First-principles data

## TlSiTe2 (space group P21/c)
DFT-r2SCAN results
volume: 37 Å³/atom

## BaAgSn (space group P63/mmc), no spin
DFT-r2SCAN results
volume: 33 Å³/atom

## perovskite strontium ferrate(IV)
DFT-r2SCAN results
volume: 11 Å³/atom

## calcite-type gallium borate
r2SCAN0 results
volume: 8 Å³/atom
lab value: volume = 8.53 Å³/atom (100 K, diffraction)